compound  symmetry  case  experiment  functional  remark  result
IrCo2Ni2Al5  R3m  -  -  PET-OMat-S (machine-learned potential)  -  lowest ω_opt(Γ) (< 0 if imaginary) 93.37 cm-1
C4H4S2  P21  -  -  rVV10  doubtful  effective mass of electrons 4.34 mₑ
C12H6N2O2S  P21/c  at 6 GPa  C12H6N2O2S (P21/c) at ambient pressure: volume 10.99 Å³/atom (120 K, diffraction)  PET-OMAD-S+D3(BJ) (machine-learned potential)  -  V/N 8.4 A^3/atom
scheelite-type CaMoO4  I41/a  -  refractive index 1.974 (powellite, tetragonal, at 589 nm)  HSE06+BSE  -  electron–hole binding energy of the lowest direct excitonic state 1.619 eV; lowest dipole-allowed exciton energy 3.393 eV; n(589 nm) with excitonic effects 2.111
ordered Mg0.5Zn0.5Se  P3m1  under uniaxial strain of +3% in the [0001] direction  -  DFT-PBEsol  -  calculated E_g (direct) 1.460 eV
C7H8S  P21  (010) in-plane biaxial strain of +3.6%, no out-of-plane cell relaxation  -  EV93  doubtful  orientationally averaged effective hole mass (harmonic average) 6.075 mₑ
Mo6Co  R-3m  at 1.5 GPa  -  DFT-PBEsol  -  lattice parameter a 4.365 Å; lattice constant c 18.65 Å; crystal density 10.28 g/cm³; ⟨d_NN⟩ 2.621 Å; average Mo-site bond length (8 nearest neighbors) 2.670 Å
Hg3Zn4Se3Te4  R3m  +2% (0001) biaxial strain  -  SevenNet-0 (machine-learned potential)  -  strain energy 4.459 meV atom⁻¹; mean in-plane normal stress in the tension-positive convention 1.181 GPa
WCo2Ge2  I4/mmm  -  -  DFT (LDA)  -  V/N 12.9 A^3/atom
C2H6N10O2  P-1  -  volume 8.77 Å³/atom (298 K, diffraction)  r2SCAN+D3(BJ)  -  V/N 8.7 A^3/atom
HfPd8  I4/mmm  -  -  DFT-r2SCAN  -  D(E) averaged from about 0.2 eV below to about 0.2 eV above E_F 0.870 states/eV per atom
bcc Mo  -  -  volume 15.59 Å³/atom (diffraction)  r2SCAN-L  -  V/N 15.8 A^3/atom
FeS  P63/mmc  -  FeS (P-62c): volume 15.08 Å³/atom (294 K, diffraction)  r2SCAN+rVV10  doubtful: a missing or small moment may come from starting with too little spin, or none  V/N 12.1 A^3/atom
Lu4AgLi3Se8  P-3m1  -  -  DFT (LDA)  -  effective mass of electrons 0.35 mₑ
La4PTe2S  P2/m  -  -  DFT-HSE06  -  Θ_D (elastic) 270.0 K
PbBi2S4  R-3m  -  -  evGW@r2SCAN  -  calculated E_g (direct) 1.267 eV